Within DFT (LDA), K1 O6 Sc1 Ti2 in Fm-3m, No. 225 (remark: without LO-TO splitting) is found to have a highest-frequency Γ mode without LO–TO splitting of 923 cm⁻¹.

Within PET-MAD-S 1.6 (machine-learned potential), Ga2AlPSb2 in P3m1 (remark: without LO-TO splitting) is found to have a highest-frequency Γ mode without LO–TO splitting of 349 cm⁻¹.

ordered Nb0.5Ta0.5 in P4/mmm, No. 123 was studied in MACE-MPA-0 (machine-learned potential) (remark: without LO-TO splitting), where its highest-frequency Γ mode without LO–TO splitting equals 147 cm⁻¹.

L12 TiNi3 in Pm-3m, No. 221 was studied in EAM (force field) (remark: without LO-TO splitting), where its highest-frequency Γ mode without LO–TO splitting equals 339 cm⁻¹.

Within SevenNet-l3i5 (machine-learned potential), F3 Hf2 N3 Pb2 in Pmmm, No. 47 (remark: without LO-TO splitting) is found to have a highest-frequency Γ mode without LO–TO splitting of 700 cm⁻¹.

HfV3C4 in C2/m was studied in GFN1-xTB (tight binding) (remark: without LO-TO splitting), where its highest-frequency Γ mode without LO–TO splitting equals 583 cm⁻¹.

Within PET-OMAD-S (machine-learned potential), clausthalite (lead selenide) (remark: without LO-TO splitting) is found to have a highest-frequency Γ mode without LO–TO splitting of 50 cm⁻¹. As measured, PbSe (Fm-3m) has a zone-centre TO phonon of 5.4 meV (far-infrared reflection).

A sheet of WMoS4 (+1.5% biaxial strain in its plane) was studied in GFN1-xTB (tight binding) (remark: without LO-TO splitting), where its highest-frequency Γ mode without LO–TO splitting equals 423 cm⁻¹.

Within MACE-MPA-0 (machine-learned potential), Ga1 In1 O3 in R3c, No. 161 (uniaxial [0001] strain of +1.5%) (remark: without LO-TO splitting) is found to have a highest-frequency Γ mode without LO–TO splitting of 600 cm⁻¹.

ordered Ga0.5Al0.5P0.5Sb0.5 in Pmm2, No. 25 was studied in DFT-PBE (remark: without LO-TO splitting), where its highest-frequency Γ mode without LO–TO splitting equals 380 cm⁻¹.

Within PET-OMat-S (machine-learned potential), ordered Si0.5Ge0.5 in P3m1, No. 156 (uniaxial [11-20] strain of +1.2%) (remark: without LO-TO splitting) is found to have a highest-frequency Γ mode without LO–TO splitting of 465 cm⁻¹. In the lab, Si0.5Ge0.5 (diamond-type random alloy, Fd-3m) shows a highest zone-centre phonon of 490 cm⁻¹ (film, 300 K, Raman scattering).

galena (lead(II) sulfide) (uniaxial [001] strain of -1.5%) was studied in DFT (LDA) (remark: without LO-TO splitting), where its highest-frequency Γ mode without LO–TO splitting equals 113 cm⁻¹. As measured, unstrained PbS (Fm-3m) has a highest zone-centre phonon of 65 cm⁻¹ (at 300 K).

Within DFT-PBE, wurtzite gallium phosphide (+2% biaxial strain parallel to (0001)) (remark: without LO-TO splitting) is found to have a highest-frequency Γ mode without LO–TO splitting of 348 cm⁻¹. Experimentally, unstrained GaP (F-43m) has a highest zone-centre phonon of 366 cm⁻¹ (300 K, infrared reflectivity).

Hg1 Pb1 S2 in P-4m2, No. 115 was studied in DFT (LDA) (remark: without LO-TO splitting), where its highest-frequency Γ mode without LO–TO splitting equals 258 cm⁻¹.

Within SevenNet-l3i5 (machine-learned potential), Li2 O6 Sn1 Te1 in R3, No. 146 (remark: without LO-TO splitting) is found to have a highest-frequency Γ mode without LO–TO splitting of 726 cm⁻¹.

Within PET-OMAD-S (machine-learned potential), rock-salt ScN in Fm-3m (+1.5% shear strain between [001] and [110]) (remark: without LO-TO splitting) is found to have a highest-frequency Γ mode without LO–TO splitting of 346 cm⁻¹. In experiments on ScN (Fm-3m), the highest zone-centre phonon is 340.7 cm⁻¹ (film, spectroscopic ellipsometry).

ZnSnPAs in Pmm2 (+1% uniaxial strain along [010], other dimensions held) was studied in DFT-PBE (remark: without LO-TO splitting), where its highest-frequency Γ mode without LO–TO splitting equals 296 cm⁻¹.

titanium orthosilicate in Cmmm, No. 65 (-0.8% biaxial strain parallel to (010)) was studied in DFT-PBE (remark: without LO-TO splitting), where its highest-frequency Γ mode without LO–TO splitting equals 840 cm⁻¹.

Within revPBE+D3(BJ), anti-CdCl2-type Cs2O in R-3m (-0.75% biaxial strain in the (0001) plane) (remark: without LO-TO splitting) is found to have a highest-frequency Γ mode without LO–TO splitting of 294 cm⁻¹.

Within CHGNet 0.3.0 (machine-learned potential), ordered Ga0.25Al0.75N in P-43m, No. 215 (under +1.8% shear between [001] and [110]) (remark: without LO-TO splitting) is found to have a highest-frequency Γ mode without LO–TO splitting of 640 cm⁻¹.

orthorhombic barium iodide in Pnma, No. 62 (+1.5% biaxial strain parallel to (001)) was studied in MACE-MPA-0 (machine-learned potential) (remark: without LO-TO splitting), where its highest-frequency Γ mode without LO–TO splitting equals 103 cm⁻¹.

silicon in Ia-3, No. 206 was studied in PET-MAD-S 1.6 (machine-learned potential) (remark: without LO-TO splitting), where its highest-frequency Γ mode without LO–TO splitting equals 453 cm⁻¹. As measured, Si (diamond, Fd-3m) has a highest zone-centre phonon of 519.5 cm⁻¹ (Raman).

Within MACE-MPA-0 (machine-learned potential), Cu1 Ti1 in P-6m2, No. 187 (-0.8% biaxial strain parallel to (0001)) (remark: without LO-TO splitting) is found to have a highest-frequency Γ mode without LO–TO splitting of 227 cm⁻¹.

Within DFT-PBEsol, Li1 Nb2 O5 in Cmmm, No. 65 (remark: without LO-TO splitting) is found to have a highest-frequency Γ mode without LO–TO splitting of 730 cm⁻¹.